First-principles data

HSE12s run on CsGeBiBr6 [P312, no. 149] finished: theoretical E_g^dir = 3.528 eV
r2SCAN+rVV10 run on wurtzite-stannite copper cadmium germanium selenide finished: theoretical E_g^dir = 0.233 eV; vs experiment: band gap 1.2 eV (wurtz-stannite, 300 K, direct)
hybrid DFT (HSE06) run on AgZnPS4 [I-4], (100) surface, 14.2 Å film finished: theoretical E_g^dir = 3.618 eV; vs experiment: bulk AgZnPS4 (Pna21): optical gap 2.76 eV (at an unstated temperature)
WC run on MgPb2SnSe4 [C2/m, no. 12], (0 1 0) surface plane, 8.3 Å thick film finished: theoretical E_g^dir = 1.306 eV
hybrid DFT (HSE06) run on ordered AgTe1.5S0.5 [Cc, no. 9], (0 1 0) surface plane, 18.1 Å thick film finished: theoretical E_g^dir = 0.731 eV
hybrid DFT (HSE06) run on K2CdGeSe4 [I-42m], (001) surface, 6.8 Å film finished: theoretical E_g^dir = 1.142 eV
hybrid DFT (HSE06) run on MgZrTiO5 [C2/m] finished: theoretical E_g^dir = 4.687 eV
HLE17 run on beryllium diphosphide [P21/c, no. 14], (0 0 1) surface plane, 6.9 Å thick film finished: theoretical E_g^dir = 2.014 eV
HISS run on K2Cd3SnP4 [Cm, no. 8], (0 1 0) surface plane, 8.6 Å thick film finished: theoretical E_g^dir = 1.348 eV
DFT (LDA) run on HfZr2S3Se3 [R3] finished: theoretical E_g^dir = 1.219 eV
HSEsol run on CsZnBr3 [C2/m, no. 12], (0 0 1) surface plane, 11.6 Å thick film finished: theoretical E_g^dir = 5.178 eV
hybrid DFT (HSE06) run on barium zinc oxysulfide [P3m1, no. 156] finished: theoretical E_g^dir = 3.555 eV
hybrid DFT (HSE06) run on CdHg2Te3 [Cc], (010) surface, 13.8 Å film finished: theoretical E_g^dir = 1.163 eV
sX-LDA run on Ga2AlBAs4 [R3m, no. 160], (11-20) surface plane, 7.7 Å thick film finished: theoretical E_g^dir = 1.595 eV
HISS+SOC run on RbNa2AuO2 [Pnnm, no. 58] finished: theoretical E_g^dir = 3.731 eV
HISS+SOC run on HfP2O6F2 [P-3m1] finished: theoretical E_g^dir = 7.822 eV
DFT (PBEsol) run on BaSrCdAs2 [Cmc21, no. 36], (1 0 0) surface plane, 9.0 Å thick film finished: theoretical E_g^dir = 0.618 eV
hybrid DFT (HSE06) run on Sr2Sb2Te [I4/mmm, no. 139], (1 0 1) surface plane, 16.6 Å thick film finished: theoretical E_g^dir = 0.235 eV
hybrid DFT (HSE06) run on Nb3VN4 [P3m1, no. 156], (11-20) surface plane, 6.2 Å thick film finished: theoretical E_g^dir = 0.575 eV
HSE12s run on ordered AgTe0.5S0.5 [Cmc21, no. 36], (1 0 0) surface plane, 6.7 Å thick film finished: theoretical E_g^dir = 1.369 eV
HISS run on CdSnWO6 [P42nm, no. 102] finished: theoretical E_g^dir = 4.471 eV
DFT (r2SCAN) run on ScSeS [C2/m], (001) surface, 15.1 Å film finished: theoretical E_g^dir = 1.386 eV
HSEsol run on Ag2PdF4, thin (010)-oriented layer, around 9 Å in thickness, indices relative to the ordered structure's axes, outermost F exchanged for Br finished: theoretical E_g^dir = 2.659 eV
HLE17 run on Rb2CaBr4 [C2/m, no. 12], (1 0 0) surface plane, 12.2 Å thick film finished: theoretical E_g^dir = 5.475 eV
WC run on ZnO [I4/m], (110) surface, 11.6 Å film finished: theoretical E_g^dir = 1.449 eV; vs experiment: bulk ZnO (P63mc): band gap 3.2 eV (bulk)
evGW0@r2SCAN run on InGa3Se3S [Pm, no. 6] finished: theoretical E_g^dir = 2.098 eV
DFT (PBEsol) run on LiVF6 [C2/m, no. 12], (1 0 0) surface plane, 11.3 Å thick film finished: theoretical E_g^dir = 2.842 eV
HISS run on barium zirconate [R-3c, no. 167], (11-20) surface plane, 8.9 Å thick film finished: theoretical E_g^dir = 5.811 eV; vs experiment: bulk BaZrO3 (cubic perovskite, Pm-3m): smallest direct gap 4.89 eV (UV-visible transmittance)
rev-vdW-DF2 run on GaAl2B2As5 [R3m, no. 160], (11-20) surface plane, 7.5 Å thick film finished: theoretical E_g^dir = 1.115 eV
hybrid DFT (HSE06) run on CdHg2S2Se [Cmc21, no. 36], (0 1 0) surface plane, 3.6 Å thick film finished: theoretical E_g^dir = 2.017 eV
TASK run on CdInPS [R3m, no. 160], (11-20) surface plane, 4.1 Å thick film finished: theoretical E_g^dir = 3.239 eV
HSE03 run on magnesium sesquicarbide [C2/m, no. 12], (0 1 0) surface plane, 9.3 Å thick film finished: theoretical E_g^dir = 2.450 eV